First-principles data

SrCO3 (R3m), -1.5% uniaxial strain along [0001]
functional: hybrid DFT (HSE06)
volume: 13.0 Å3/atom
experimental value: unstrained SrCO3 (Pnma): volume = 12.84 Å³/atom (diffraction)

Pt4S2SeOTe4 (Cm)
functional: r²SCAN+rVV10+SOC
volume: 20.7 Å3/atom